Calculated properties

ZrRh2Zn (P4/mmm) was studied in DFT-r2SCAN, where its mean atomic volume equals 15.2 Å^3/atom.
Within DFT-r2SCAN, SrZnInGa2 (Imm2) is found to have a mean atomic volume of 22.2 Å^3/atom.
KAgRu2O8 (C2/m) was studied in DFT-r2SCAN, where its mean atomic volume equals 15.5 Å^3/atom.
Ca3Pd2Sn4 (C2/m) was studied in DFT-r2SCAN, where its mean atomic volume equals 25.2 Å^3/atom.
SnNS (P21/c) was studied in r2SCAN+rVV10, where its mean atomic volume equals 25.0 Å^3/atom.
Within DFT-r2SCAN, AgAu3Zn2 (Cmmm) is found to have a mean atomic volume of 16.3 Å^3/atom.
Within DFT-r2SCAN, Hf3Ga5 (Cmcm) is found to have a mean atomic volume of 17.2 Å^3/atom.
Within DFT-r2SCAN, Zr8C3N4 (C2/m) is found to have a mean atomic volume of 13.3 Å^3/atom.
NiVTe4 (C2/m) was studied in r2SCAN+rVV10, where its mean atomic volume equals 25.0 Å^3/atom.
RbLuTe2 (P63/mmc) was studied in r2SCAN+rVV10, where its mean atomic volume equals 35.4 Å^3/atom.
CaIrSi2 (Cmcm) was studied in DFT-r2SCAN, where its mean atomic volume equals 18.2 Å^3/atom.
SrY3Al8 (P3m1) was studied in DFT-r2SCAN, where its mean atomic volume equals 21.0 Å^3/atom.
Within r2SCAN+rVV10, LiPuBr4 (P2/m) is found to have a mean atomic volume of 30.4 Å^3/atom.
Within DFT-r2SCAN, RaPtCm2O5 (P4/mbm) is found to have a mean atomic volume of 15.2 Å^3/atom.
Ta2WTe4Se2 (P3m1) was studied in r2SCAN+rVV10, where its mean atomic volume equals 25.8 Å^3/atom.
Within DFT-r2SCAN, MgInAl (C2/m) is found to have a mean atomic volume of 21.2 Å^3/atom.
Within DFT-r2SCAN, Ho2CoGa8 (P4/mmm) is found to have a mean atomic volume of 17.4 Å^3/atom.
Within DFT-r2SCAN, KLi3GeO4 (P-1) is found to have a mean atomic volume of 11.4 Å^3/atom. Experiment gives KLi3GeO4 (P-1) a volume of 11.56 Å³/atom (diffraction).
SrZnF4 (P21/c) was studied in DFT-r2SCAN, where its mean atomic volume equals 13.8 Å^3/atom. As measured, SrZnF4 (I41/a) has a volume of 14.42 Å³/atom (diffraction).
Within r2SCAN+U, Sr2CuRuO6 (I4/m) is found to have a mean atomic volume of 12.2 Å^3/atom.
La12Co5In (Immm) was studied in DFT-r2SCAN, where its mean atomic volume equals 28.6 Å^3/atom.
Within DFT-r2SCAN, Sc8Si3Te4Se (R-3m) is found to have a mean atomic volume of 23.1 Å^3/atom.
Within r2SCAN+rVV10, NaSrAg2Te4 (I4mm) is found to have a mean atomic volume of 27.8 Å^3/atom.
Within DFT-r2SCAN, CaMgSn (Pnma) is found to have a mean atomic volume of 26.9 Å^3/atom. Experiment gives it a volume of 26.68 Å³/atom (diffraction).
La7AsS5 (Cmcm) was studied in r2SCAN+rVV10, where its mean atomic volume equals 26.5 Å^3/atom.
InSn4As5 (R3m) was studied in r2SCAN+rVV10, where its mean atomic volume equals 32.2 Å^3/atom.
AuICl2 (Pnma) was studied in r2SCAN+rVV10, where its mean atomic volume equals 29.8 Å^3/atom.
MnCoPtAl (F-43m) was studied in DFT-r2SCAN, where its mean atomic volume equals 13.2 Å^3/atom.
TiV5(PO4)6 (P1) was studied in r2SCAN+U, where its mean atomic volume equals 12.0 Å^3/atom.
Within DFT-r2SCAN, KAg2Hg2F7 (Imm2) is found to have a mean atomic volume of 16.9 Å^3/atom.
Within r2SCAN+rVV10, Tl3PaPu3Se8 (R-3m) is found to have a mean atomic volume of 31.6 Å^3/atom.
Within DFT-r2SCAN, Sr3Ru4Sn4 (I-43m) is found to have a mean atomic volume of 24.3 Å^3/atom.